Simulation summary

Experimentally, bulk InN (P63mc) has a band gap of 0.69 eV. Calculations on the (10-10) surface of wurtzite InN (space group P63mc) (12.3 Å film) with DFT-HSE06 yield a calculated electronic band gap of 0.91 eV.

Experiment gives SiO2 (P41212) a volume of 14.27 Å³/atom (diffraction). Calculations on α-cristobalite silicon(IV) oxide (space group P4₁2₁2) with SevenNet-0 (machine-learned potential) yield a mean atomic volume of 15.4 Å³ per atom.